First-principles data

compound	symmetry	case	functional	remark	result	measured
La2NiAlO6	P4/mmm	-	MACE-MPA-0 (machine-learned potential)	-	isotropic shear modulus μ (Hill approximation) 101.8 GPa; isotropic Young's modulus in the Voigt–Reuss–Hill (VRH) scheme 257.5 GPa; C11 309.9 GPa; C12 121.5 GPa; C13 128.0 GPa; C33 270.4 GPa	-
In2NP	P3m1	-	GGA-PBEsol	-	crystallographic density D_x 5.662 g/cm3; avg. NN distance r_NN 2.266 angstrom; lattice parameter a 3.818 angstrom; lattice constant c 6.378 angstrom; average In-site bond length (first coordination sphere) 2.250 angstrom	-
PbGe5C2	P3m1	at 4 GPa	GGA-PBEsol	-	atomic volume 16.9 Å³/atom	-
half-Heusler ErNiSb	F-43m	-	DFT-LDA	-	crystallographic density D_x 9.704 g/cm3; avg. NN distance r_NN 2.683 angstrom; lattice parameter a 6.197 angstrom; average of the 4 shortest interatomic distances from the Er site 2.683 angstrom	a = 6.267 Å (polycrystal, powder X-ray diffraction)
hafnium cobalt nickel silicide (Hf6CoNi3Si6)	Cm	+0.75% equibiaxial strain in (001)	GGA-PBEsol	-	atomic volume 15.0 Å³/atom	-
C2SiTa3	P63/mmc	under biaxial strain of -1.5% in the (0001) plane, other dimensions fixed	GGA-PBEsol	-	calculated bandgap energy 0.00 eV	-
pyrite FeS2	Pa-3	-	GGA-PBEsol	-	calculated bandgap energy 0.29 eV	-
Cu2O	Pn-3m	+1.5% shear strain between [001] and [110]	GGA-PBE	without LO-TO splitting	highest-frequency Γ mode without LO–TO splitting 611 cm-1	unstrained Cu2O (cuprite, Pn-3m): highest zone-centre phonon 605 cm⁻¹ (single crystal, infrared reflectance with Kramers-Kronig transformation)